Calculated properties

When Sc3BiAs2 [P-3m1] is calculated with r2SCAN, the bulk elastic modulus is 81 GPa.
We ran r²SCAN+rVV10 on ZnSiAs2 (zinc silicon arsenide) [Pmc21] and found that its bulk elastic modulus is 79 GPa.
We ran r2SCAN on LaCoGe [P4/nmm] and found that its bulk elastic modulus is 62 GPa.
When RbTaS2 [P63/mmc] is calculated with r²SCAN+rVV10, the bulk elastic modulus is 85 GPa.
When HgTaHS2 [R3m] is calculated with r²SCAN+rVV10, the bulk elastic modulus is 48 GPa.
We ran r²SCAN+rVV10 on Ba3La2Ge2Se4 [R-3m] and found that its bulk elastic modulus is 52 GPa.
We ran r²SCAN+rVV10 on RhAsSe [Pca21] and found that its bulk elastic modulus is 148 GPa.
We ran r2SCAN on Gd2O3 (gadolinium(III) oxide) [C2/m] and found that its bulk elastic modulus is 143 GPa. In experiments on Gd2O3 (Ia-3), the bulk modulus is 125 GPa (powder, equation of state).
When Dy2MgPd2 [P4/mbm] is calculated with r2SCAN, the bulk elastic modulus is 83 GPa.
When ScHf2ZrC3N [R3m] is calculated with r2SCAN, the bulk elastic modulus is 226 GPa.
When SrLaC4 [Imma] is calculated with r2SCAN, the bulk elastic modulus is 74 GPa.
We ran r²SCAN+rVV10 on Hg13Cd2As8Cl12 [P21/c] and found that its bulk elastic modulus is 40 GPa.
When CsTlBr3 [Fm-3m] is calculated with r²SCAN+rVV10, the bulk elastic modulus is 20 GPa.
We ran r²SCAN+U on LaCuO2 [Pa-3] and found that its bulk elastic modulus is 96 GPa. As measured, LaCuO2 (delafossite, rhombohedral, R-3m) has a bulk modulus of 154 GPa (powder, high-pressure XRD).
We ran r2SCAN on MgZrO3 (magnesium zirconate) [R3c] and found that its bulk elastic modulus is 161 GPa.
We ran r2SCAN on Sn3Ge5Si2O20 [Cmm2] and found that its bulk elastic modulus is 245 GPa.
When Ge2W3O13 [P1] is calculated with r2SCAN, the bulk elastic modulus is 42 GPa.
When Be2ClF7 [Cc] is calculated with r²SCAN+rVV10, the bulk elastic modulus is 20 GPa.
When Sr2RhCd [Fm-3m] is calculated with r2SCAN, the bulk elastic modulus is 41 GPa.
We ran r2SCAN on TlIn2S4 [Fd-3m] and found that its bulk elastic modulus is 59 GPa.
We ran r2SCAN on CoNi2Ga2Ge [Ama2] and found that its bulk elastic modulus is 157 GPa.
We ran r²SCAN+U on Y2Mo2O7 [I41/a] and found that its bulk elastic modulus is 195 GPa.
When AlGeO3 [P-31m] is calculated with r2SCAN, the bulk elastic modulus is 146 GPa.
When ThGe4S6 [P-1] is calculated with r²SCAN+rVV10, the bulk elastic modulus is 20 GPa.
We ran r2SCAN on ThOsSb3 [Pbcm] and found that its bulk elastic modulus is 107 GPa.
When Pd2CuZn2Al [Pmc21] is calculated with r2SCAN, the bulk elastic modulus is 151 GPa.
We ran r²SCAN+U on Y2Cu2O5 [Pnma] and found that its bulk elastic modulus is 117 GPa.
When CrIrF6 [R-3] is calculated with r²SCAN+U, the bulk elastic modulus is 55 GPa.
We ran r2SCAN on ScZr2N3 [P63mc] and found that its bulk elastic modulus is 242 GPa.
We ran r2SCAN on WRe3C2 [P3m1] and found that its bulk elastic modulus is 400 GPa.
When Pd2HfSe2S4 [P-3m1] is calculated with r²SCAN+rVV10, the bulk elastic modulus is 39 GPa.
When alpha1-chromium(II) diphosphate is calculated with r²SCAN+U, the bulk elastic modulus is 98 GPa.